Simulation summary

According to DFT (PBE), Ni₃Cu₃Sn₂ [#6] (under 6 GPa pressure) has a lattice parameter along the a axis of 5.287 Å, a lattice constant b of 4.270 Å, a lattice constant c of 5.332 Å, a crystallographic density Dx of 9.519 g cm⁻³, an average nearest-neighbour interatomic distance of 2.552 Å and a min. Ni–1NN distance of 2.546 Å. At the HSE06@PBE level, In₈P₇As [#146] (remark: doubtful: the step to a band edge, which was taken from another method's bands, may not hold here) shows a theoretical electronic band gap of 0.0 eV. At the DFT-LDA level, SiGe₅C₂ [#156] shows a N(E) within ~0.2 eV of EF of 0.285 states/eV per atom. According to HSE06@PBE, Li₂SeO₃ [#9] has a theoretical smallest direct gap of 5.358 eV. According to rev-vdW-DF2, Pt [Fm-3m] has a V/N of 15 Å^3/atom. When it is measured, the volume is 15.08 Å³/atom (diffraction). At the HSEsol level, rutile GeO₂ shows a theoretical electronic band gap of 3.0 eV. Experimentally, it has a band gap of 4.68 eV (rutile). At the PBE+U level, RbCrV₂O₇ [#13] shows a V/N of 13 Å^3/atom. At the r2SCAN meta-GGA level, delta-HfN (biaxially strained by -1.6% in the (001) plane) shows a N(E) within ~0.2 eV of EF of 0.289 states/eV per atom, an average vF of 11.25 10⁵ m/s, a total energy per atom referenced to zero strain of 13.37 meV/atom and an average in-plane stress (σxx + σyy)/2 (tensile > 0) of -12.11 GPa. According to Stillinger-Weber (force field), CdZn7S6Te2 [P3m1] (+1.5% biaxial strain in the (11-20) plane) has a total energy per atom referenced to zero strain of 4.711 meV/atom and an average in-plane stress (σxx + σyy)/2 (tensile > 0) of 2.154 GPa. According to PW91, GeZrO₃ [#38] has a me* of 0.60 m_e. According to DFT (PBE), bcc Sr has a V/N of 54 Å^3/atom. Measurements on Sr (Fm-3m) find a volume of 56.32 Å³/atom (diffraction). According to r2SCAN+rVV10, MoAg [#123] (+2.4% biaxial strain in (001), no Poisson relaxation) has a N(E) within ~0.2 eV of EF of 0.738 states/eV per atom and an average vF of 5.756 10⁵ m/s. According to HSEsol, a 2D slab of GaTe has a theoretical smallest direct gap of 2.700 eV. According to SevenNet-0 (machine-learned potential), Ba2CuSe3 [P-6] (remark: without LO-TO splitting) has a highest-frequency Γ mode without LO–TO splitting of 247 cm^-1. At the PET-OMAD-S (machine-learned potential) level, PtNiSi₂ [#26] shows a V/N of 13 Å^3/atom. According to HSEsol, a 2D slab of MoSSe has a theoretical electronic band gap of 2.3 eV.